When Sc substituting for Hf in HfMoFe4 (space group F-43m, no. 216) (substituted fraction x = 1/4) is calculated with GGA-PBEsol (remark: doubtful), the M_tot per cell is 16.42 Bohr magnetons.

We ran SevenNet-0+D3(BJ) (machine-learned potential) on a sheet of AsNbO4 (space group P-1) (2 layers) and found that its cleavage energy is 0.40 J/m^2.

When CoNi2Cu2 (space group I4mm, no. 107) is calculated with r²SCAN, the average DOS within approximately ±0.4 eV of the Fermi level is 0.874 states/eV per atom, the near-E_F spin polarization is -62.84 % and the largest on-site spin moment is 1.959 Bohr magnetons.

We ran r²SCAN on a (110) slab of RuCoCu2 (space group P4/mmm, no. 123) (8.8 Å thick) (remark: doubtful) and found that its work function Φ is 4.52 eV.

When a (11-20) slab of Hf2ZrNbN4 (space group R-3m, no. 166) (4.7 Å thick) is calculated with GGA-PBEsol, the average DOS within approximately ±0.2 eV of the Fermi level is 0.615 states/eV per atom.

When a sheet of ThBrCl (space group P21/m) (2 layers) is calculated with r²SCAN+D3(BJ), the cleavage energy is 0.26 J/m^2.

We ran r²SCAN on a (010) slab of Y6AsSb5 (space group C2/m, no. 12) (12.8 Å thick) and found that its surface energy is 1.09 J/m^2.

We ran GGA-PBEsol on a neutral Mo vacancy (site 2 of 4) in NbMo15 (space group Pm-3m, no. 221) (32-atom simulation cell, Mo-rich chemical potentials) and found that its defect formation energy is 3.20 eV.

When the (110) surface of Ag2PdO2 (space group C2/m) (5.6 Å film) is calculated with MACE-MPA-0 (machine-learned potential) (remark: doubtful: the cells may differ in a second way, such as a distortion that only some of them made, so their differences needn't come from the stated change), the surface energy is 0.92 J/m^2.

We ran r²SCAN on a (11-20) slab of LiSn3BiTe5 (space group R3m, no. 160) (4.4 Å thick) and found that its IP is 4.87 eV.

When Pd3PtSi8 (space group C2/m, no. 12) is calculated with HSE, the formation enthalpy is -0.33 eV atom⁻¹.

We ran WC on Au9In3Bi2Sb (space group R3, no. 146) and found that its calculated bandgap energy is 0.00 eV.

When a sheet of Sn3Pt2S10 (space group C2/m) (2 layers) is calculated with r²SCAN+D3(BJ), the effective mass of electrons is 0.90 m0.

When BiSBr (Pnma) is measured, the volume is 26.00 Å³/atom (diffraction). We ran PET-OMat-S+D3(BJ) (machine-learned potential) on BiSBr (space group P21/m, no. 11) and found that its average volume per atom is 29.9 Å3/atom.

We ran OFR2 on Be2GeSiAs2P2 (space group P1) and found that its orientationally averaged effective hole mass (harmonic average) is 0.272 m0 and its alloy formation enthalpy from the I-4 parent compounds Be2GeSiP4 and Be2GeSiAs4 is 3.640 meV/atom.

We ran r²SCAN on I substituting for Te in a sheet of GeTiTe3 (substituted fraction x = 1/24) (remark: doubtful: the cells may be in different spin or electronic states, so their differences needn't come from the stated change) and found that its substitution energy is 0.66 eV.

When ordered Na0.75Li0.25CaTlSn (space group P-43m, no. 215) is calculated with GGA-PBEsol, the Debye temperature from elastic constants is 217.0 K.

We ran GGA-PBEsol on a neutral Sc vacancy (9-fold site) in Sc3IrGa3 (space group C2/m, no. 12) (relative to the pure elements, supercell of 42 atoms) and found that its defect formation energy is 3.21 eV.

Experiment gives undoped ZnSiAs2 (I-42d) a band gap of 1.74 eV (experimental pseudodirect gap quoted from Landolt-Börnstein). When In substituting for Si in chalcopyrite ZnSiAs2 (substituted fraction x = 1/8) is calculated with HSE, the calculated largest energy gap near the Fermi level is 1.665 eV and the calculated highest occupied to lowest unoccupied eigenvalue gap is 0.000 eV.

When a (001) slab of pyrite PdN2 (space group Pa-3, no. 205) (4.8 Å thick) is calculated with HSE (remark: doubtful: it includes the strain energy of another functional's geometry), the surface energy is -1.08 J/m^2.

When a (100) slab of ordered In0.2Al0.8Sb (space group I-4m2, no. 119) (8.8 Å thick) is calculated with rev-vdW-DF2, the electron affinity is 4.20 eV.

When Rh substituting for Zr in cubic perovskite BaZrO3 (substituted fraction x = 1/7) is calculated with GGA-PBEsol, the M_tot per cell is 0.999 Bohr magnetons and the largest on-site spin moment is 0.581 Bohr magnetons.

We ran r²SCAN+SOC on a (010) slab of TaNb2 (space group Cmmm, no. 65) (6.9 Å thick) and found that its work function Φ is 4.78 eV.

We ran HSE06+D3(BJ) on a two-dimensional structure of TiSTe (space group R-3m, no. 166) (3 monolayers) and found that its calculated bandgap energy is 0.00 eV.